DFT results

Q: What does PBE give for an Al-on-Hg substitution in trigonal Cd2HgS2Se [P3m1, No. 156] (1 of 4 replaced)?
A: The lattice parameter a is 4.258 angstrom, the unit cell dimension c is 10.44 angstrom, the average distance from the dopant site to its 4 nearest neighbors is 2.409 angstrom and the volumetric strain based on volume per atom is -1.046 %.

Q: What does PBEsol give for a sheet of HfZrSeS3?
A: The ⟨dNN⟩ is 2.553 angstrom, the thickness between the outermost atoms is 3.060 angstrom, the lattice parameter a is 3.645 angstrom, the b lattice parameter is 6.299 angstrom, the average distance d_avg from S to the 3 nearest atoms is 2.539 angstrom and the average distance d_avg from Se to the 3 nearest atoms is 2.670 angstrom.

Q: What does r2SCAN give for a Ga-on-Si substitution (12-fold site) in trigonal TaTi5C4Si2 [P3m1, No. 156] (x_Ga = 25%)?
A: The lattice parameter a is 3.082 angstrom, the unit cell dimension c is 17.88 angstrom, the average distance from the dopant site to its 12 nearest neighbors is 2.950 angstrom and the volumetric strain based on volume per atom is 0.997 %.

Task: estimate the PBEsol result for tetragonal Rb2BrI(110) [P4/mmm, No. 123] (7.1 Å thin film).
Answer: calculated electronic band gap 4.12 eV

Task: estimate the PBEsol result for orthorhombic HfZrTi2O8 [Imm2, No. 44].
Answer: lattice parameter a 6.663 angstrom, b lattice parameter 6.679 angstrom, unit cell dimension c 6.168 angstrom, density ρ 5.970 g/cc, ⟨dNN⟩ 1.965 angstrom and average distance d_avg from Ti to the 6 nearest atoms 1.975 angstrom

Task: estimate the PBE result for a Li-on-Mg substitution in geikielite (magnesium titanate) (1 of 8 replaced).
Answer: lattice parameter a 5.094 angstrom, unit cell dimension c 14.07 angstrom, average distance from the dopant site to its 6 nearest neighbors 2.191 angstrom and volumetric strain based on volume per atom 0.177 %

Task: estimate the HSE06 result for trigonal Li5AgCl6 [P-3m1, No. 164].
Answer: calculated largest gap near EF 5.002 eV and calculated E_LUMO − E_HOMO 5.002 eV

Q: What does LDA give for a nanosheet of O1-nickel dioxide (4-layer stack)?
A: The conduction-band effective mass is 0.82 m₀.

Task: estimate the LDA result for a sheet of SnGeS4 [I41/a] (2 layers) (remark: doubtful).
Answer: orientationally averaged effective hole mass (harmonic average) 0.733 m₀

Task: estimate the r2SCAN result for tetragonal NaAlSi [P4/nmm, No. 129].
Answer: density of states N(E) averaged over approximately EF ± 0.4 eV 0.107 states/eV per atom

Task: estimate the PBEsol result for HfPdSi [Pnma].
Answer: lattice parameter a 6.519 angstrom, b lattice parameter 3.852 angstrom and unit cell dimension c 7.518 angstrom
In experiments on it, a = 6.57, b = 3.874, c = 7.565 Å (diffraction, on the paper's own axes).

Task: estimate the PBE+D3(BJ) result for a sheet of Hf2TiSe3Te3 [Cm] (2 layers).
Answer: ⟨dNN⟩ 2.679 angstrom, thickness between the outermost atoms 9.923 angstrom and mean interlayer spacing ⟨d⟩ 6.351 angstrom

Q: What does PBEsol give for a Si-on-As substitution in cubic Al2AsSb [F-43m, No. 216] (x_Si = 25%)?
A: The lattice parameter a is 11.84 angstrom, the average distance from the dopant site to its 4 nearest neighbors is 2.446 angstrom and the volumetric strain based on volume per atom is -0.355 %.

Q: What does PBE give for bcc niobium?
A: The lattice parameter a is 3.313 angstrom, the density ρ is 8.484 g/cc, the ⟨dNN⟩ is 2.869 angstrom and the average distance d_avg from Nb to the 8 nearest atoms is 2.869 angstrom.
Experimentally, it has a = 3.301 Å (bcc, 293 K, hydrogen free) and a density of 8.57 g/cm³ (cubic, 298 K).

Q: What does SCAN give for cubic Sc4Au4Sn3Ge [P-43m, No. 215]?
A: The conduction-band effective mass is 0.58 m₀.

Task: estimate the PBEsol result for LuScPCl [R3m].
Answer: lattice parameter a 3.811 angstrom, unit cell dimension c 18.78 angstrom, density ρ 6.038 g/cc, ⟨dNN⟩ 2.623 angstrom and minimum interatomic distance 2.524 angstrom

Task: estimate the PBE result for As substituting for P in filled skutterudite LaOs4P12 [Im-3] (1 in 24) (remark: doubtful: it includes the strain energy of another functional's geometry).
Answer: substitution energy 0.63 eV

Task: estimate the PBE result for zinc silicate-II(110) (12.4 Å thin film) (remark: doubtful: it includes the strain energy of another functional's geometry).
Answer: specific surface energy 0.89 J/m^2

Task: estimate the PBE result for rhombohedral CaCu2ZrSn2(11-20) [R3m, No. 160] (6.7 Å thin film).
Answer: WF 3.88 eV

Task: estimate the PBEsol result for Cu3Sn [P63/mmc].
Answer: mean atomic volume 13.9 Å³/atom
As measured, Cu3Sn (Cmcm) has a volume of 14.29 Å³/atom (293 K, diffraction).

Q: What does PBE0@PBE give for matlockite-type SrFBr(100) [P4/nmm, No. 129] (8.3 Å thin film)?
A: The VBM depth below vacuum is 7.24 eV.

Q: What does PBE give for rhombohedral RbLuSe2 [R-3m, No. 166]?
A: The mean atomic volume is 30.0 Å³/atom.
As measured, RbLuSe2 (R-3m) has a volume of 29.06 Å³/atom (153 K, diffraction).

Q: What does r2SCAN give for neutral antisite Mo on the Ru sublattice in hexagonal MoRu [P-6m2, No. 187] (simulation box of 36 atoms)?
A: The density of states N(E) averaged over approximately EF ± 0.4 eV is 0.955 states/eV per atom.

Q: What does LDA give for monoclinic MoSTe [Pm, No. 6]?
A: The density of states N(E) averaged over approximately EF ± 0.4 eV is 0.377 states/eV per atom.